Q: What does PET-MAD-S 1.6 (machine-learned potential) give for trigonal ordered Cd0.5Zn0.5Se0.5Te0.5 (space group P3m1, #156) (-1.5% biaxial strain in the (0001) plane) (remark: without LO-TO splitting)?
A: The highest zone-center phonon frequency is 222 cm-1.

Q: What does DFT (LDA) give for monoclinic ordered Ba0.5Sr0.5MgZn2Ge2 (space group C2/m, #12)?
A: The density of states within about 0.4 eV of the Fermi level is 0.200 states/eV per atom.

Task: estimate the DFT (LDA) result for hexagonal B2 Co3 Sc1 (space group P6/mmm, #191) (+1% uniaxial strain along [11-20]).
Answer: volume 9.7 Å³/atom
Measurements on unstrained B2 Co3 Sc1 (P6/mmm) find a volume of 10.23 Å³/atom (diffraction).

Task: estimate the GW (G0W0 from PBEsol) result for tetragonal As2 B3 Sb1 (space group I-4m2, #119) (-2% biaxial strain in the (001) plane).
Answer: computed band gap 1.09 eV

Q: What does vdW-DF2 give for monoclinic Ag1 Au3 Nb1 (space group Cm, #8)?
A: The density of states within about 0.4 eV of the Fermi level is 0.897 states/eV per atom and the energy of mixing from NbAu4 and NbAg4 in the I4/m structure is -40.56 meV/atom.

Task: estimate the DFT (LDA) result for orthorhombic ordered MoIn0.5Ga0.5O4 (space group Imm2, #44).
Answer: density of states within about 0.4 eV of the Fermi level 0.434 states/eV per atom, spin polarisation near the Fermi level 19.18 % and largest spin moment on one atom 0.826 μB

Q: What does evGW0@r2SCAN give for double perovskite MgLa2GeO6 (at 10 GPa)?
A: The computed band gap is 7.36 eV.

Task: estimate the PET-MAD-S 1.6 (machine-learned potential) result for monoclinic Nb3 Ta2 W1 (space group Cm, #8).
Answer: transverse speed of sound in a polycrystal 1.606 km/s and elastic Debye temperature 206.8 K

Task: estimate the PET-OMAD-S (machine-learned potential) result for tetragonal Mg1 O1 (space group P42/mnm, #136) (-1% uniaxial strain along [110]).
Answer: volume 12.4 Å³/atom
As measured, unstrained Mg1 O1 (Fm-3m) has a volume of 9.34 Å³/atom (300 K, diffraction).

Q: What does DFT (r2SCAN) give for orthorhombic Al6 Cu2 La1 Y1 (space group Amm2, #38) (on the lattice of LaYCu2In6)?
A: The mean distance to the nearest neighbour is 2.760 Å and the mean distance from the Al site to its first shell of neighbours is 2.620 Å.

Q: What does M06-SX give for monoclinic NiP2 (+3% biaxial strain in the (010) plane) (remark: doubtful: the k-points may have missed a band edge, or a crossing of bands)?
A: The computed smallest direct gap is 2.059 eV.
When unstrained NiP2 (C2/c) is measured, the optical gap is 0.73 eV (298 K).

Task: estimate the PET-OMat-S (machine-learned potential) result for CdSe (space group Fm-3m) (-1% biaxial strain in the (001) plane) (remark: without LO-TO splitting).
Answer: highest zone-center phonon frequency 95 cm-1
In experiments on unstrained CdSe (wurtzite, P63mc), the zone-centre TO phonon is 169.1 cm⁻¹ (A1, Raman).

Task: estimate the DD-RSH-CAM+SOC result for rhombohedral ordered Ca2NCl0.5I0.5 (space group R-3m, #166) (+2.4% biaxial strain in the (11-20) plane, other dimensions held).
Answer: computed smallest direct gap 3.513 eV

Q: What does AM05 give for cubic Cu4 Si1 (space group Im-3m, #229)?
A: The volume is 14.7 Å³/atom.

Task: estimate the hybrid DFT (HSE06) result for CaZn4Se5 (space group I-4m2).
Answer: computed band gap 2.39 eV

Q: What does DFT (r2SCAN) give for monoclinic Au1 Ge1 Te4 (space group C2/m, #12)?
A: The volume is 27.0 Å³/atom.